formula & space group & case & theory & remark & result & expt. \\
\hline
Mg2Cd2HgTe5 & Cm, #8 & +1% biaxial strain parallel to (001) & PET-MAD-S 1.6 (machine-learned potential) & - & ΔE vs. the undeformed cell 0.907 meV per atom; average in-plane normal stress (+ tensile, − compressive) 0.413 GPa & - \\
FeB-type ZrGe & - & pressurized to 8 GPa & DFT-r2SCAN & - & computed E_g 0.00 eV & ZrGe (Pnma) at ambient pressure: band gap 0 eV (metallic, no gap) \\
Fe2Ni4SeS3 & Cm, #8 & - & DFT-PBEsol & - & volume per atom 12.1 A^3/atom & - \\
Nd2CN2O2 & P-3m1, #164 & - & DFT-HSE06 & - & computed E_g 4.58 eV & - \\
HfSn2Te6 & C2/m, #12 & - & r2SCAN+D3(BJ) & doubtful & D(E) averaged from about 0.2 eV below to about 0.2 eV above E_F 0.417 states/eV per atom & - \\
NaCl & R3m, #160 & -1.5% biaxial strain parallel to (11-20) & DFT-r2SCAN & - & directionally averaged hole effective mass (harmonic mean) 2.184 mₑ; ΔE vs. the undeformed cell 0.456 meV per atom; average in-plane normal stress (+ tensile, − compressive) -0.129 GPa & - \\
MgHg2Hf3Ti3Ag3 & Cmm2, #35 & +1% [010] uniaxial strain, lateral dimensions fixed & DFT-r2SCAN & - & D(E) averaged from about 0.4 eV below to about 0.4 eV above E_F 0.567 states/eV per atom; ΔE vs. the undeformed cell 0.738 meV per atom; tension-positive uniaxial stress 1.320 GPa & - \\
Ca3SiO & Imma, #74 & uniaxial strain ε = +1% along [100] & DFT-HSE06 & - & computed E_g 0.58 eV & unstrained Ca3SiO (Imma): band gap 0.87 eV (powder, diffuse reflectance) \\
SeO2 & Pmc21 & +1% biaxial strain in the (010) plane & r2SCAN+D3(BJ) & - & volume per atom 14.2 A^3/atom & unstrained SeO2 (P42/mbc): volume 14.65 Å³/atom (173 K, diffraction) \\
Mn8V3CrIr4 & Pm-3m & - & DFT-r2SCAN & doubtful & net magnetization 1.09 μB/atom & - \\
Cd4Se3Te & Cm, #8 & -1.2% biaxial strain parallel to (100) & vdW-DF-cx & - & average electron effective mass 0.06 mₑ & - \\
Li2CaAsP & Fmm2 & Fmm2 order & rev-vdW-DF2 & - & D(E) averaged from about 0.4 eV below to about 0.4 eV above E_F 0.172 states/eV per atom & - \\
Mn2SnGe & I4mm & +1% biaxial strain in the (001) plane & r2SCAN+SOC & - & volume per atom 15.1 A^3/atom & - \\
BaSrZrMnO6 & F-43m, #216 & ++− spin pattern & v2-sregTM & - & net magnetization 0.10 μB/atom & - \\
YIn3AlN5 & R3m, #160 & - & DFT-PBEsol & - & volume per atom 14.9 A^3/atom & - \\
Pb2SnMgTe4 & R-3m & - & DFT-r2SCAN & - & volume per atom 32.1 A^3/atom & - \\